When Cu₂Te (cuprous telluride) in Imm2, No. 44 is calculated with DFT-PBE (remark: doubtful), the lattice constant c is 4.429 Å. We ran PBEsol+D3(BJ) on chalcopyrite copper indium diselenide (uniaxial ε_[110] = +2.25%, ε⊥ = 0) and found that its energy relative to the unstrained cell is 3.413 meV/atom and its uniaxial stress, positive in tension is 2.296 GPa. We ran DFT-PBEsol on AsIn₃P₂ in Cc, No. 9 (+1% strain applied along the [001] axis) and found that its lattice constant a is 7.284 Å, its lattice constant b is 12.56 Å, its lattice constant c is 7.348 Å, its density is 5.056 g/cm³, its mean distance to the nearest neighbour is 2.560 Å and its shortest distance from In to its first shell of neighbours is 2.543 Å. We ran DFT-PBE on Ge₃PbTe₄ in Cm, No. 8 (remark: doubtful: it includes the strain energy of another functional's geometry) and found that its formation energy is -0.14 eV/atom. Experiment gives Ba2NaO6Re (Fm-3m) a volume of 14.18 Å³/atom (diffraction). When double perovskite Ba₂NaO₆Re is calculated with DFT-PBE, the volume is 14.8 Å³/atom. We ran DFT-r2SCAN on GaInO₄Si in C2/m, No. 12 and found that its formation energy is -1.89 eV/atom. When Cd₅S₄Te in R-3m, No. 166 is calculated with LAK (remark: doubtful: it includes the strain energy of another functional's geometry), the formation energy is -0.65 eV/atom. We ran DFT-r2SCAN on CGe₁₁ in P3m1, No. 156 ((0001) biaxial strain, ε = -0.8%) and found that its density of states within about 0.4 eV of the Fermi level is 0.066 states/eV per atom, its energy relative to the unstrained cell is 1.741 meV/atom and its mean in-plane stress, positive in tension is -1.527 GPa. When Mo₂Si₈TaW in Cmm2, No. 35 is calculated with DFT-PBEsol, the density of states within about 0.4 eV of the Fermi level is 0.239 states/eV per atom. When body-centered cubic tungsten is calculated with rSCAN, the mean Fermi velocity is 8.530 10⁵ m/s. When delafossite CoO₂Pd in R-3m, No. 166 (-1.2% strain applied along the [11-20] axis) is calculated with DFT-PBE, the mean transverse strain is 0.311 %. When SiC (P63mc) is measured, the density is 3.2 g/cm³ (α (6H)) and a = 3.08, c = 15.1 Å (6H, 300 K). When 6H-silicon carbide in P6₃mc, No. 186 (initially P63mc, polymorph 1) is calculated with DFT-PBE, the density is 3.172 g/cm³, the mean distance to the nearest neighbour is 1.895 Å, the lattice constant a is 3.095 Å, the lattice constant c is 15.19 Å and the shortest distance from Si to another atom is 1.894 Å. We ran revPBE on rock salt yttrium monotelluride in Fm-3m, No. 225 and found that its formation energy is -1.30 eV/atom. When Cr₂NbSi₆ in C222, No. 21 ((001) biaxial strain, ε = -1%) is calculated with DFT-PBE, the density of states within about 0.2 eV of the Fermi level is 0.457 states/eV per atom, the energy relative to the unstrained cell is 3.464 meV/atom and the mean in-plane stress, positive in tension is -4.095 GPa. Experimentally, unstrained RbBr (Fm-3m) has a volume of 40.65 Å³/atom (diffraction). We ran PET-OMat-S+D3(BJ) (machine-learned potential) on RbBr in Pm-3m (-1% biaxial strain in the (001) plane) and found that its volume is 34.2 Å³/atom. We ran SevenNet-l3i5 (machine-learned potential) on Cd₄O₅Zn in R-3m, No. 166 and found that its formation energy is -1.05 eV/atom. When Al₂CoRu in P4/mmm, No. 123 (at a pressure of 6 GPa) is calculated with DFT-PBEsol, the change in volume is -2.736 %. When Cu₃Ru in Fm-3m, No. 225 is calculated with DFT-r2SCAN, the density of states within about 0.2 eV of the Fermi level is 0.742 states/eV per atom, the mean Fermi velocity is 2.613 10⁵ m/s, the spin polarisation near the Fermi level is -66.29 % and the largest spin moment on one atom is 1.520 μB. We ran r2SCAN+rVV10 on Ge₄S₂SeTe in Pm, No. 6 and found that its formation energy is -0.19 eV/atom. In the lab, CuO (monoclinic tenorite, C2/c) shows a highest zone-centre phonon of 633.5 cm⁻¹ (powder, in situ Raman). We ran DFT-PBEsol on CuO (copper(II) oxide) in P6₃mc, No. 186 (remark: without LO-TO splitting) and found that its highest zone-center phonon frequency is 513 cm-1. When Al₁₈Co₅Ni₃ in Cm, No. 8 is calculated with DFT-PBE, the formation energy is -0.48 eV/atom. When C₃Mo₂Ta in P-6m2, No. 187 (-1.6% strain applied along the [0001] axis) is calculated with DFT-PBE, the density of states within about 0.4 eV of the Fermi level is 0.398 states/eV per atom, the energy relative to the unstrained cell is 6.690 meV/atom and the uniaxial stress, positive in tension is -12.53 GPa. When SnMoS4 in P-6m2 (+2.4% biaxial strain in the (0001) plane, other dimensions held) is calculated with rev-vdW-DF2 (remark: doubtful), the energy relative to the unstrained cell is 15.22 meV/atom. We ran PET-OMat-S (machine-learned potential) on B2 CdSc and found that its bulk modulus is 65 GPa. When an atomically thin sheet of HfS₁₂Sn₄Zr (uniaxial Δa/a0 = +4%, with a the shortest lattice vector) is calculated with LAK, the ionization energy is 7.32 eV. In the lab, unstrained MoTe2 (P63/mmc) shows a highest zone-centre phonon of 290 cm⁻¹ (micro-Raman). When alpha-molybdenum ditelluride (+1% strain applied along the [11-20] axis) is calculated with r2SCAN+rVV10 (remark: without LO-TO splitting), the highest zone-center phonon frequency is 292 cm-1. When TaC (NaCl type, Fm-3m) at ambient pressure is measured, the density is 14.5 g/cm³ (X-ray density). We ran DFT-PBEsol on TaC in P3m1 (at 8 GPa) and found that its lattice constant a is 3.370 Å, its lattice constant c is 27.02 Å, its density is 12.05 g/cm³, its mean distance to the nearest neighbour is 2.045 Å, its shortest distance from C to its first shell of neighbours is 2.030 Å and its longest distance from C to its first shell of neighbours is 2.067 Å. When Al₂InO₆Sc in R3, No. 146 is calculated with DFT-PBE, the volume is 10.3 Å³/atom. When Ba₃Nb₂O₉Sn in P-3m1, No. 164 is calculated with DFT-PBE (remark: doubtful: it includes the strain energy of another functional's geometry), the formation energy is -2.61 eV/atom. In experiments on NbP (I41md), the C11 is 350 GPa (tetragonal non-centrosymmetric, single crystal, 77 K, ultrasound pulse-echo) and the C33 is 280 GPa (tetragonal, 1.8 K, ultrasound pulse-echo with density). We ran DFT-PBEsol on NbP (niobium phosphide) in I4₁md, No. 109 and found that its shear modulus (Hill average) is 106.0 GPa, its Young's modulus (Hill average) is 270.6 GPa, its elastic constant C11 is 343.9 GPa, its elastic constant C12 is 169.3 GPa, its elastic constant C13 is 138.2 GPa and its elastic constant C33 is 261.8 GPa. When BrCo₂N in P3m1, No. 156 (lattice parameters set to Co₂NCl values) is calculated with DFT-PBE (remark: doubtful), the net magnetic moment is 0.25 μB/atom. We ran PBE+D3(BJ) on BiCsO₂ in R-3m, No. 166 and found that its theoretical smallest direct gap is 1.378 eV.